DFT results

gallium(III) antimonide (GaSb) / DFT (PBE) / mean atomic volume 30.0 Å³ per atom
ordered Cd0.5Hg0.5Se0.5Te0.5 (No. 160), at 1 GPa / DFT-LDA (remark: without LO-TO splitting) / highest-frequency Γ mode without LO–TO splitting 175 cm^-1
ordered AlAs0.4Sb0.6 (No. 119), (001) plane strained biaxially by +1.5% / HSE06 hybrid DFT / computed bandgap energy 1.40 eV
vanadium(II) selenide (VSe) (No. 63), sheared by +2.25% between the [010] and [001] axes / DFT (PBEsol) / avg. NN distance rNN 2.537 Å / shortest V–neighbor distance in the first coordination shell 2.530 Å / maximum first-shell V–neighbour separation r_max 2.583 Å
Cd2ZnS2Se (Imm2), +2% uniaxial strain along [100] / PET-OMat-S (machine-learned potential) / strain energy per atom 1.738 meV per atom / uniaxial normal stress (compression negative) 1.091 GPa
Mo3Ag (No. 166) / DFT (PBEsol) (remark: doubtful: it includes the strain energy of another functional's geometry) / formation energy 0.57 eV per atom
rhombohedral indium(II) selenide, at 1.5 GPa / PET-OMAD-S+D3(BJ) (machine-learned potential) / lowest zone-center optical phonon frequency (negative if imaginary) 32.63 cm^-1
Sr6Li2SbAsO12 (No. 148), (11-20) plane strained biaxially by -0.8% / DFT (PBEsol) / strain energy per atom 1.111 meV per atom / mean in-plane stress σ∥ (positive = tensile) -1.630 GPa
RhCoAs (No. 189) / DFT-LDA / total magnetic moment per atom 0.35 μB/atom
TaNb2TiSi4 (No. 25), uniaxial strain ε = +1% along [100] / DFT (PBEsol) / mean atomic volume 15.3 Å³ per atom
caesium dihydrogen phosphate (CsH2PO4) (No. 4) / DFT (PBE) / formation energy -1.86 eV per atom; vs experiment: CsH2PO4 (P21/m): formation enthalpy -374 kcal/mol (298 K)
germanium(II) selenide (GeSe), sheet, biaxially strained in plane by +1.5% / DFT (PBEsol) / electron affinity (EA) 3.53 eV
Ni2PtMn9 (No. 123) / PET-OMat-S (machine-learned potential) (remark: not the ground state) / mean atomic volume 11.9 Å³ per atom
V2Nd2O7 (No. 227), (001) plane strained biaxially by +3% / DFT (PBEsol) / mean atomic volume 12.1 Å³ per atom
hexagonal WSi2 (P6222), -1.2% biaxial strain in the (0001) plane / HSE06 hybrid DFT / computed direct gap Eg,dir 1.146 eV
Co3Fe (Pm-3m) / DFT (PBE) / crystallographic density Dx 8.694 g/cm3 / avg. NN distance rNN 2.505 Å / unit-cell edge length a 3.542 Å / avg. NN distance at the Co site (12 neighbors) 2.505 Å
ordered In0.5Ga0.25Al0.25As (No. 25), (100) plane strained biaxially by -0.8% / PET-MAD-S 1.6 (machine-learned potential) / strain energy per atom 1.263 meV per atom / mean in-plane stress σ∥ (positive = tensile) -0.989 GPa
ScAuSe2 (No. 141) / DFT (PBE) / formation energy -0.89 eV per atom
L12 AuCu3 / EAM (force field) / mean atomic volume 13.2 Å³ per atom; vs experiment: volume 13.08 Å³/atom (diffraction)
SnSi5Ge6 (No. 5), uniaxial strain ε = +1% along [010] / DFT (PBEsol) / computed bandgap energy 0.36 eV
AlB2N3 (No. 12) / HSE06@PBE / computed bandgap energy 4.38 eV
VNbSe4 (P-6m2), +0.8% biaxial strain in the (0001) plane / DFT-LDA / computed bandgap energy 0.00 eV
YScGaN3 (P3m1) / DFT (PBE) / computed direct gap Eg,dir 1.779 eV
GaAl2Li3O6 (No. 12) / DFT (PBEsol) / mean atomic volume 8.3 Å³ per atom
Zn4CoGaO7 (P63/mmc) / PBE+U / mean atomic volume 11.7 Å³ per atom
cubic caesium lead bromide / BLYP / directionally averaged hole effective mass (harmonic mean) 0.172 m₀; vs experiment: CsPbBr3 (Pnma): hole mass 0.24 m_e (single crystal, angle-resolved photoelectron spectroscopy)
2H-aluminum monophosphide / PET-OMAD-S (machine-learned potential) / lowest zone-center optical phonon frequency (negative if imaginary) 92.41 cm^-1
VNbN2 (No. 187) / DFT (PBE) / unit-cell edge length a 2.866 Å / c-axis length 5.534 Å / crystallographic density Dx 7.251 g/cm3 / avg. NN distance rNN 2.130 Å
MgZn2O3 (C2/m), -0.75% biaxial strain in the (001) plane / MACE-MPA-0 (machine-learned potential) / strain energy per atom 1.185 meV per atom / mean in-plane stress σ∥ (positive = tensile) -2.550 GPa
GaAuSeTe (No. 156) / PET-MAD-S 1.6 (machine-learned potential) (remark: without LO-TO splitting) / highest-frequency Γ mode without LO–TO splitting 259 cm^-1
HfVSe4, sheet, +2% biaxial strain in its plane / DFT-LDA / electron work function 5.62 eV
CrMoSi2 (No. 4), (001) plane strained biaxially by -0.8% / DFT (PBEsol) / mean atomic volume 12.9 Å³ per atom